When InAlN2 [P4/nmm, #129] is calculated with PBE, the G_VRH is 92.46 GPa, the Young's modulus E in the Hill approximation is 236.5 GPa, the elastic constant C11 is 385.0 GPa, the elastic constant C12 is 51.45 GPa and the elastic constant C13 is 120.8 GPa. We ran PBEsol on CrN [I4/mmm, #139] and found that its G_VRH is 143.5 GPa, its Young's modulus E in the Hill approximation is 366.9 GPa, its largest local spin magnetic moment μ_spin is 2.132 μB, its Poisson's ratio ν_H in the Hill approximation is 0.278, its longitudinal wave velocity of the polycrystalline aggregate is 8.482 km s⁻¹ and its transverse sound velocity v_t of the polycrystalline aggregate is 4.702 km s⁻¹. Experiment gives CrN (Fm-3m) a Young's modulus of 400 GPa (298 K) and a Poisson's ratio of 0.22 (film). Experiment gives CrN (orthorhombic antiferromagnetic, Pnma) an ordered moment of 2.36 μB (for Cr, neutron diffraction). We ran PET-OMat-S (machine-learned potential) on MoZrN2 [R-3m, #166] and found that its G_VRH is 74.40 GPa, its Young's modulus E in the Hill approximation is 205.4 GPa, its elastic constant C11 is 401.6 GPa, its elastic constant C12 is 288.5 GPa, its elastic constant C13 is 187.2 GPa and its elastic constant C33 is 456.2 GPa. When ZrSiO4 [Cmmm, #65] is calculated with PBEsol, the G_VRH is 126.9 GPa and the Young's modulus E in the Hill approximation is 325.2 GPa. Experimentally, ZrSiO4 (phase not stated) has a shear modulus of 109 GPa (isotropic average) and a Young's modulus of 195 GPa (298 K).